DFT results

CO2 (space group P42/mnm), at 1 GPa | PET-OMat-S+D3(BJ) (machine-learned potential) | volume 13.8 Å3/atom [lab value: CO2 (Pa-3) at ambient pressure: volume = 14.82 Å³/atom (150 K, diffraction)]
Sn₂Mo₁₅Se₁₉ (space group #167) | PET-MAD-S 1.6 (machine-learned potential) | volume 22.5 Å3/atom
Au₂Rh₆Zr (space group #71) | r²SCAN | volume 15.2 Å3/atom
SnIn₂MgAs₄ (space group #5) | GGA-PBEsol | volume 27.9 Å3/atom
BiKN₂ (space group #227) | DFT-LDA | volume 28.3 Å3/atom
SbNO (space group I212121) | GGA-PBEsol | volume 20.0 Å3/atom
TlLaSe₂ (space group #166) | r²SCAN | volume 32.3 Å3/atom
Ru₂CoSb (space group #225), (111) plane strained biaxially by +3% | rVV10 | volume 15.6 Å3/atom
Ga₂Ca₃O₆ (space group #139) | HSE | volume 12.3 Å3/atom
GaMnPt₂ (space group #225) | r²SCAN | volume 14.8 Å3/atom
Al₅W (space group #155), (10-10) plane strained biaxially by -2% | EAM (force field) | volume 16.8 Å3/atom
TiAu4 (space group Pnma), +0.75% biaxial strain in the (001) plane | EAM (force field) | volume 17.5 Å3/atom